Simulation summary

MgHg2O3 (P-3m1, no. 164) by DFT (r2SCAN) → volume 13 A^3/atom
Cd3HgS3Te (Cm) by DFT (r2SCAN) → volume 28 A^3/atom
CdZn2Te3 (Cc, no. 9), +1.5% (001) biaxial strain by SevenNet-l3i5+D3(BJ) (machine-learned potential) → volume 31 A^3/atom
TiCo3B (Pm-3m, no. 221) by MACE-MPA-0 (machine-learned potential) → volume 11 A^3/atom
Sc2Co3Ga (R-3m, no. 166), [1-100] axis strained uniaxially by -0.5% by DFT-LDA → volume 13 A^3/atom
AuCu (R-3m, no. 166) by DFT (r2SCAN) (remark: doubtful: two programs disagree under PBEsol) → volume 15 A^3/atom [measured: AuCu (P4/mmm): volume = 14.39 Å³/atom (diffraction)]
ordered Mg0.8Zn0.2Se (I4/m, no. 87) by r²SCAN+D3(BJ) → volume 20 A^3/atom
Ca2TiO4 (Pbam, no. 55) by vdW-DF-cx → volume 12 A^3/atom
YPd (Cmcm, no. 63) by r²SCAN+SOC → volume 22 A^3/atom
antiperovskite La3AlC by AM05 → volume 27 A^3/atom
MnCr2Se4 (P-1, no. 2), -1% (001) biaxial strain by PET-OMat-S (machine-learned potential) (remark: doubtful) → volume 20 A^3/atom
CaMg3 (Fm-3m, no. 225) by DFT-LDA → volume 24 A^3/atom
LiNbIrIn (F-43m, no. 216) by BLYP → volume 17 A^3/atom
CsClF6 (R-3m, no. 166), [11-20] axis strained uniaxially by +2% by HISS → volume 19 A^3/atom
ordered Sn0.2Si0.8C (Imm2, no. 44) by DFT-LDA → volume 11 A^3/atom
Sn2Si (C2/m, no. 12) by GFN1-xTB (tight binding) → volume 29 A^3/atom
hexagonal FeTe (P63/mmc) by DFT (PBEsol) → volume 17 A^3/atom [measured: volume = 17.67 Å³/atom (diffraction)]
TlGaPBi (Cc, no. 9) by hybrid DFT (HSE06) → volume 29 A^3/atom
ordered Y3Sn0.5Ge0.5C (Fm-3m, no. 225) by DFT (r2SCAN) → volume 23 A^3/atom
Na2CdZn3AlGaTe8 (P1) by DFT (PBEsol) → volume 32 A^3/atom
Ba2ReH7 (Cm, no. 8), -1.6% (001) biaxial strain by DFT (PBEsol) → volume 14 A^3/atom
ordered Cs2MgPbAs1.5P0.5 (Fmm2, no. 42) by PET-MAD-S 1.6 (machine-learned potential) → volume 34 A^3/atom
LaTiIr2Ga (I-4m2, no. 119) by hybrid DFT (HSE06) → volume 19 A^3/atom
ilmenite-type MgGeO3 (R-3), -1% uniaxial strain along [0001] by DFT (r2SCAN) → volume 10 A^3/atom [measured: unstrained MgGeO3 (R-3): volume = 9.67 Å³/atom (diffraction)]